First-principles data

Calculations on MgO [Fm-3m] with PBE yield a unit-cell parameter a of 4.247 Å, a crystal density of 3.495 g/cm³, an avg. NN distance rNN of 2.123 Å and a min. internuclear distance of 2.123 Å. Experiment gives it a = 4.21 Å (rock-salt, 298 K) and a density of 3.6 g/cm³ (periclase, specific gravity).

With AM05, we obtain for a Se_F center (next to 3 F, 1 Lu, 3 O and 3 Y) in LuYO₂F₂ [R3m, No. 160] (substituted fraction x = 1/8) a total spin moment ms of the cell of 1 μB and a highest spin moment of any atom of 0.572 μB.

With MS2, we obtain for the (11-20) surface of SiTiN2 [R-3m] (8.3 Å film) a work function of 4.27 eV.

With PBEsol, we obtain for a neutral Si vacancy (site 2 of 2) in Pt2Si [P31m] (27-atom cell, Si-rich) an energy of formation of 3.01 eV.

Calculations on Ag6AsPS8 [Pm] with r2SCAN yield a conduction-band effective mass of 0.24 m₀.

With HSE03, we obtain for a (110) slab of zinc-blende GaSb (film thickness 6.6 Å) an ionization potential of 4.87 eV. When it is measured, the ionisation energy is 4.91 eV ((110) face).

Calculations on Cd₃S₂Se [Cm, No. 8] with r2SCAN yield a calculated widest band gap in the vicinity of the Fermi level of 1.418 eV and a calculated energy separation between the highest filled and lowest empty states of 1.418 eV.

Calculations on PtS₂ [P3̄m1, No. 164] with PBE+D3(BJ) yield a unit-cell parameter a of 3.579 Å, a unit-cell edge length c of 4.675 Å, a crystal density of 8.302 g/cm³, an avg. NN distance rNN of 2.392 Å and a mean interlayer distance of 4.675 Å. Experiment gives it a = 3.537 Å (CdI2 type) and a density of 7.85 g/cm³ (300 K).

Calculations on a (110) slab of CsCl-type VMn (film thickness 6.1 Å) with WC (remark: doubtful: it includes the strain energy of another functional's geometry) yield a surface formation energy of 3.47 J/m^2.

With BLYP, we obtain for the (001) surface of Cu [Fm-3m] (3.6 Å film) a density of states N(E) averaged over approximately EF ± 0.2 eV of 0.319 states/eV per atom.

With r2SCAN, we obtain for a (100) slab of FeTeSe [Pmn2₁, No. 31] (film thickness 9.3 Å) (remark: doubtful: it includes the strain energy of another functional's geometry) a surface formation energy of 1.13 J/m^2.

With PBEsol, we obtain for WRuSi [P31m, No. 157] (remark: doubtful: the average over energy may be far from the value at the Fermi level itself, and can even change the other way) a density of states N(E) averaged over approximately EF ± 0.4 eV of 0.834 states/eV per atom.

With PBE, we obtain for BaSrTi₂O₆ [Fm3̄m, No. 225] (remark: doubtful: it includes the strain energy of another functional's geometry) a ΔH_mix relative to SrTiO₃ (I4/mcm) and BaTiO₃ (I4/mcm) of 6.542 meV/atom.

Calculations on a (101̄0)-oriented slab of InSb (thickness ≈ 12 Å) with r2SCAN yield an electron affinity of 3.88 eV.

Calculations on an Y_La center in LaMn₂Li₃ [P6/mmm, No. 191] (substituted fraction x = 1/6) with MACE-MPA-0 (machine-learned potential) yield a ΔE_sub of 0.02 eV.

Calculations on a (112̄0) slab of Cu₂SnBi [P6̄m2, No. 187] (film thickness 4.2 Å) with PBEsol yield an avg. NN distance rNN of 2.530 Å, a vertical distance between the film's topmost and bottommost nuclei of 2.535 Å and a min. internuclear distance of 2.460 Å.

Calculations on a (010) slab of monoclinic NaOH (film thickness 8.4 Å) with HSE06@PBE yield an ionization potential of 5.66 eV.

Calculations on the (110) surface of B2 GaCo [Pm-3m] (12.2 Å film) with PBE yield a calculated VBM–CBM gap of 0.00 eV.

Calculations on a V_Fe⁰ center in half-Heusler TaFeSb (24-atom supercell) with PBEsol (remark: doubtful: the moment doesn't fit the electron count, so bands are partly filled on this k-mesh) yield a total spin moment ms of the cell of 1.604 μB and a highest spin moment of any atom of 0.149 μB.

With PBE, we obtain for an Au_Pd center in PtPdSi [I4̄m2, No. 119] (substituted fraction x = 1/8) (remark: doubtful: it includes the strain energy of another functional's geometry) a ΔE_sub of 1.43 eV.

Calculations on a C_N⁰ center (site 3 of 3) in Hf₈C₃N₅ [P1̄, No. 2] (32-atom supercell) with r2SCAN yield a density of states N(E) averaged over approximately EF ± 0.4 eV of 0.262 states/eV per atom.

With MACE-MPA-0+D3(BJ) (machine-learned potential), we obtain for a two-dimensional crystal of berndtite (SnS₂) [P3̄m1, No. 164] (layer count 2) a cleavage energy of 0.33 J/m^2.

With PBEsol, we obtain for an Al_Si center in willemite-II Si₃N₄ (4.17% Al substitution) a unit-cell parameter a of 6.471 Å, a doped-site bond distance d_avg, averaged over the 4 nearest neighbours of 1.855 Å and a change in cell volume per atom of 0.748 %.

With MEAM (force field), we obtain for B2 CoAl a B0 of 163 GPa. Experiment gives it a bulk modulus of 162 GPa.